We ran DFT-r2SCAN on MgRb6Br8 in #225 and found that its modulus of rigidity is 7 GPa and its modulus of elasticity is 19 GPa. We ran the RPA on formation and cohesion (on r2SCAN's orbitals) on TiV2 in P-3m1 (remark: from hcp Ti) and found that its ACFDT-RPA formation energy is 0.16 eV per atom. We ran DFT-r2SCAN on the (211) facet of CoFe7 in #229 and found that its specific surface energy is 2.66 J/m^2. When the (013) facet of ZnGeAsP in #24 is calculated with DFT-r2SCAN, the specific surface energy is 0.82 J/m^2. When Co2SiO4 in Pnma is calculated with r2SCAN+U, the calculated band gap is 2.99 eV. When wurtzite-derived Zn2PN3 is calculated with diffusion Monte Carlo on cohesion (with LDA's fixed nodes), the DMC atomization energy per atom is 3.95 eV per atom. When Cu2MgP2O8 in #1 is calculated with r2SCAN+U, the modulus of rigidity is 51 GPa and the modulus of elasticity is 130 GPa. We ran DFT-r2SCAN on Pd12Ba2Ge7 in #174 and found that its magnetization M is 0.00 μ_B/atom. When the (001) surface of Ta3Al2Si4 in Fddd is calculated with DFT-r2SCAN, the specific surface energy is 2.31 J/m^2. When Sn3Ga4O12 in #2 is calculated with DFT-HSE06, the calculated Eg (direct) is 3.51 eV. When V3ZnO8 in #45 is calculated with r2SCAN+U (remark: the magnetic order is undecided), the largest atom-resolved magnetic moment is 0.70 μB, the magnetization is 0.079 T and the energetic preference for ferromagnetism over the lowest-lying alternative ordering is 0.0 meV per magnetic atom. When calcium pyrovanadate in #2 is calculated with DFT-HSE06, the calculated band gap is 4.67 eV. In experiments on it, the band gap is 2.67 eV (powder, UV-visible absorption edge). When cubic antiperovskite Mg3AsN is calculated with AFQMC on the volume (with the RPA's size correction and r2SCAN's curve), the B0 (AFQMC) is 95.1 GPa and the AFQMC atomic volume is 14.94 Å3/atom. We ran r2SCAN+rVV10 on NaScCl4 in Pbcn and found that its magnetization M is 0.00 μ_B/atom. We ran the RPA on a second structure type (on r2SCAN's orbitals) on CuHgTe2 in I-42d and found that its RPA total energy of the α-NaFeO2-type polymorph relative to this structure is 58 meV atom⁻¹ and its absolute RPA energy difference from the α-NaFeO2-type structure is 58 meV atom⁻¹. When CdCu2GeTe2Se2 in #42 is calculated with DFT-HSE06, the calculated band gap is 0.58 eV. We ran DFT-r2SCAN on Bi2O6S in #15 and found that its mass density is 7.68 g/cm³, its energy relative to competing phases is -44 meV atom⁻¹ and its cohesive energy (E_coh) is 4.21 eV per atom. We ran r2SCAN+rVV10 on Nd5SbTe4 in #87 and found that its mean atomic volume is 31.8 Å3/atom. We ran the relaxation of a second structure type (r2SCAN) on half-Heusler PtScSb and found that its change in DFT band gap on transformation to the PbFCl-type structure is -0.75 eV and its volume difference of the PbFCl-type polymorph relative to the original structure is -5.7 %. When IrMoHf2 in #225 is calculated with DFT-r2SCAN, the calculated band gap is 0.00 eV. When Co4Fe5Ge in #166 is calculated with DFT-r2SCAN, the bulk modulus B0 is 207 GPa. We ran DFT-r2SCAN on Mn3As in #63 and found that its mass density is 6.51 g/cm³, its energy relative to competing phases is -2 meV atom⁻¹, its cohesive energy (E_coh) is 3.41 eV per atom and its density of states at the Fermi level is 0.57 per eV per atom. When VSc3O6 in #148 is calculated with r2SCAN+U+rVV10 (remark: the magnetic order is undecided), the magnetization M is 0.20 μ_B/atom. When Sb2Se in #164 is calculated with rev-vdW-DF2, the mean atomic volume is 29.0 Å3/atom.